First-principles data

FeGe₅N₆O₃ (P1), far configuration by TASK => net magnetic moment of the simulation cell (spin only) 8 μB, largest on-site spin moment 3.828 μB
(110)-oriented HgPb₂F₆ surface (Immm), 10.0-Å-thick slab by HSE => electron affinity 3.27 eV
La₅Si₂Te (Fmmm), neutral Te-on-Si antisite defect (site 1 of 2), simulation box of 32 atoms by GGA-PBEsol => maximum host-atom displacement 0.312 Å
La₂CaP, (112̄0)-oriented film, thickness: approx. 8 Å, indexing: ordered cell, substitution: Sr for outermost Ca by HSE => electron work function 2.68 eV
CrTiAs (P6̄2m), neutral Cr-on-As antisite defect (next to 3 Cr and 6 Ti), 27-site supercell, all Δμ = 0 relative to the elemental phases by GGA-PBEsol => E_f 3.30 eV
Hf5S8Se2 (C2/m), sheet, 2 layers by r2SCAN+rVV10 => E_vac − E_VBM 6.41 eV
Cu3Au-type Pt₃Ti by r²SCAN => volume 15.1 Å3/atom [observed: volume 14.80 Å³/atom (diffraction)]
(100)-oriented lithium orthoniobate surface (I4/mmm), 6.1-Å-thick slab by r2SCAN+D3(BJ) => surface energy σ 1.09 J/m2